DFT results

According to MACE-MPA-0 (machine-learned potential), α-Ta2C in P-3m1 has a formation energy from the elements of -0.64 eV per atom. Measurements on it find a formation enthalpy of -48.5 kcal/mol (298 K). At the DFT (LDA) level, GaAl2PAs2 in P3m1 (remark: doubtful: it includes the strain energy of another functional's geometry) shows a formation energy from the elements of -0.45 eV per atom. At the SevenNet-0 (machine-learned potential) level, CoNiGeSi in Pmc2_1 shows a formation energy from the elements of -0.41 eV per atom. At the DFT (LDA) level, Sc2AlGaO6 in R3 shows a formation energy from the elements of -3.30 eV per atom. According to PBE+D3(BJ), NaBiS2 in R-3m (remark: doubtful: it includes the strain energy of another functional's geometry) has a formation energy from the elements of -0.88 eV per atom. At the DFT-r2SCAN level, ScAlN2 in Cm shows a formation energy from the elements of -1.78 eV per atom. At the DFT-PBEsol level, B1 ScN shows a formation energy from the elements of -2.09 eV per atom. Experimentally, it has a formation enthalpy of -313.8 kJ/mol, or -1.626 eV/atom (298.15 K). According to PET-MAD-S 1.6 (machine-learned potential), Pb8SSe3Te4 in C2/m has a formation energy from the elements of -0.59 eV per atom. At the MACE-MPA-0 (machine-learned potential) level, In5GaAs2N4 in Cm shows a formation energy from the elements of 0.00 eV per atom. At the MACE-MPA-0 (machine-learned potential) level, TaRhTe4 in Pmn21 (remark: doubtful: it includes the strain energy of another functional's geometry) shows a formation energy from the elements of -0.42 eV per atom. According to PBEsol+D3(BJ), Hg3Bi2S2Cl8 in C2/m (remark: doubtful: it includes the strain energy of another functional's geometry) has a formation energy from the elements of -0.86 eV per atom. At the DFT-r2SCAN level, beta-Al2TiO5 in Cmcm shows a formation energy from the elements of -3.30 eV per atom. Measurements on Al2TiO5 (Cmcm) find a formation enthalpy of -2625.5 kJ/mol (298 K). At the r2SCAN+rVV10 level, CrSiTe3 in R-3 shows a formation energy from the elements of -0.33 eV per atom. At the DFT-PBEsol level, antifluorite Li2S in Fm-3m shows a formation energy from the elements of -1.35 eV per atom. Experiment gives it a formation enthalpy of -106.9 kcal/mol (298 K). At the PET-OMAD-S (machine-learned potential) level, WMoN2 in Pnnm shows a formation energy from the elements of -0.51 eV per atom. According to MACE-MPA-0+D3(BJ) (machine-learned potential), HfTiO4 in C2 has a formation energy from the elements of -3.48 eV per atom. In the lab, HfTiO4 (orthorhombic alpha-PbO2 type, disordered, Pbcn) shows a formation enthalpy of -2034 kJ/mol (powder, 298 K, oxide-melt solution calorimetry with tabulated oxide enthalpies). According to PET-OMAD-S (machine-learned potential), PbSi5 in P3m1 has a formation energy from the elements of 0.23 eV per atom. At the PET-OMat-S (machine-learned potential) level, Al2GaP3 in Cmc2_1 shows a formation energy from the elements of -0.55 eV per atom. At the DFT-PBEsol level, SnGeO4 in P21/c (remark: doubtful: it includes the strain energy of another functional's geometry) shows a formation energy from the elements of -1.58 eV per atom. According to DFT-PBEsol, AlB3Sb4 in P-43m has a formation energy from the elements of 0.43 eV per atom. According to PET-MAD-S 1.6 (machine-learned potential), Ca2Mg4As3N in Cm has a formation energy from the elements of -0.99 eV per atom. According to DFT-PBE, TiIrSi2 in Pmc2_1 has a formation energy from the elements of -0.51 eV per atom. At the DFT-PBEsol level, YSc4Al2N7 in Cm shows a formation energy from the elements of -1.74 eV per atom. According to DFT-PBE, Al4P3Sb in Pmm2 has a formation energy from the elements of -0.47 eV per atom. According to DFT-r2SCAN, cuprite-type Ag2O has a formation energy from the elements of -0.15 eV per atom. Measurements on it find a formation enthalpy of -31.05 kJ/mol, or -0.1073 eV/atom (298.15 K). According to DFT (LDA), TiMoTe4 in Pmn2_1 (remark: doubtful: it includes the strain energy of another functional's geometry) has a formation energy from the elements of -0.42 eV per atom. At the MACE-MPA-0+D3(BJ) (machine-learned potential) level, Zn3CdSe4 in I-42m shows a formation energy from the elements of -0.49 eV per atom. At the DFT-PBEsol level, Mo4S7Se in P3m1 (remark: doubtful: it includes the strain energy of another functional's geometry) shows a formation energy from the elements of -0.94 eV per atom. According to DFT (LDA), Sn3Ge3Si2 in Fmm2 has a formation energy from the elements of 0.08 eV per atom. According to r2SCAN+D3(BJ)+SOC, Tl8C4Te2SeS in R3m (remark: doubtful: it includes the strain energy of another functional's geometry) has a formation energy from the elements of 0.79 eV per atom. According to DFT (LDA), Co2Ni2GeSi3 in Pm has a formation energy from the elements of -0.49 eV per atom. At the r2SCAN+rVV10 level, GeBi2Te4 in R3m (remark: doubtful: it includes the strain energy of another functional's geometry) shows a formation energy from the elements of -0.17 eV per atom. As measured, GeBi2Te4 (R-3m) has a formation enthalpy of -149.8 kJ/mol (powder, 298 K, EMF of concentration cells).